DFT results

## KZnN (P-6m2)
DFT (r2SCAN) results
density: 3.99 g/cm3
decomposition energy (negative if stable): 113 meV per atom
cohesive energy of the solid: 2.40 eV per atom

## MnNi4Al (Cmcm), transition: Curie
PBE linear response results
θCW (linear response): 718 K
energy width of the spin-wave dispersion from a linear-response (LR) calculation: 114 meV
spin-wave stiffness D from linear response: 327 meV Å²

## KCrCl3 (C2/c)
r²SCAN+U results
density: 2.66 g/cm3
decomposition energy (negative if stable): -2 meV per atom

## Li2CrO3 (P6122)
r²SCAN+U results
magnetic moment: 0.00 μB/atom

## GdIr5B3 (Pm)
DFT (r2SCAN) results
formation enthalpy: -0.45 eV per atom

## Ba2P2S6 (P21/c)
DFT (r2SCAN) results
average volume per atom: 26.4 A^3/atom
observed: volume 25.44 Å³/atom (diffraction)

## Bi2ZnTiO6 (Pmm2)
HSE06+D3 results
calculated Eg (direct): 3.17 eV
density: 7.90 g/cm3
decomposition energy (negative if stable): 39 meV per atom

## BrCl (P-1)
r²SCAN+rVV10 results
density: 3.24 g/cm3
decomposition energy (negative if stable): 113 meV per atom
cohesive energy of the solid: 1.42 eV per atom

## Ta2WMoC3 (R3m), no spin
DFT (r2SCAN) results
density: 13.73 g/cm3
cohesive energy of the solid: 7.89 eV per atom
total DOS at the Fermi energy: 0.334 per eV per atom

## Na2V3O5 (Cm)
r²SCAN+U results
maximum local magnetic moment: 1.80 μB
magnetic polarization J: 0.00 T
unsigned degree of spin polarisation at EF: 0.0 %
min(E_non-FM) − EFM: -99.5 meV per magnetic atom

## NaAgO (I4/mmm)
DFT (r2SCAN) results
magnetic moment: 0.00 μB/atom

## RbBi2CuSe3S (Cmcm)
r²SCAN+rVV10 results
average volume per atom: 27.0 A^3/atom

## RbFeSiO4 (Pna21)
r²SCAN+U results
magnetic moment: 0.00 μB/atom

## LaGa(BO3)2 (R-3c)
DFT (r2SCAN) results
formation enthalpy: -2.83 eV per atom

## ZnCN2 (R-3m)
DFT (PBE) results
formation enthalpy: 0.04 eV per atom

## Rb2In3 (I4/mmm)
hybrid DFT (HSE06) results
calculated energy band gap: 0.50 eV

## ZrAs (P63/mmc)
DFT (PBE) results
formation enthalpy: -1.10 eV per atom

## Cs2RbMnCl6 (I4/m)
r²SCAN+rVV10 results
remark: the magnetic order is undecided
maximum local magnetic moment: 3.61 μB
magnetic polarization J: 0.15 T
min(E_non-FM) − EFM: 0.0 meV per magnetic atom

## cubic dinitrogen tetroxide (NO2) (Im-3)
PBE+D3 results
average volume per atom: 14.5 A^3/atom
observed: volume 12.94 Å³/atom (100 K, diffraction)

## ZrSnS3 (Pnma), gap: HSE06, wavelength: 589, thickness: 500
r²SCAN+rVV10 results
calculated Kane energy EP of the lowest direct interband transition: 0.07 eV

## Cs3ScF6 (P21/c)
hybrid DFT (HSE06) results
calculated Eg (direct): 8.60 eV

## KAgC2 (P4/mmm)
r²SCAN+rVV10 results
elastic shear modulus: 16 GPa
Young's modulus: 42 GPa

## CsNi8Bi8 (P422)
r²SCAN+rVV10 results
formation enthalpy: -0.03 eV per atom

## RbVF4 (P4/mbm)
hybrid DFT (HSE06) results
calculated Eg (direct): 3.52 eV

## Ca2PbI6 (P-31m)
r²SCAN+rVV10 results
formation enthalpy: -1.48 eV per atom

## Cs7Ni2F11 (I4/mmm)
r²SCAN+U results
calculated Eg (direct): 4.98 eV

## Mg(OH)2·H2O (Cc)
r²SCAN+D3 results
average volume per atom: 6.8 A^3/atom

## Ba3Er2O6 (Cmce)
hybrid DFT (HSE06) results
remark: 4f levels left out
calculated energy band gap: 3.98 eV

## HfZrZn6 (Fm-3m)
DFT (r2SCAN) results
magnetic moment: 0.00 μB/atom

## Na2BO2(OH) (Pnma)
G0W0@r²SCAN results
offset of the lowest direct bandgap above the fundamental bandgap in one-shot GW before excitonic corrections: 0.00 eV

## In2Cr6Se5S7 (Imm2)
DFT (r2SCAN) results
density: 4.47 g/cm3
cohesive energy of the solid: 3.85 eV per atom

## Cr2V3O6 (C2/m)
r²SCAN+U results
calculated energy band gap: 0.00 eV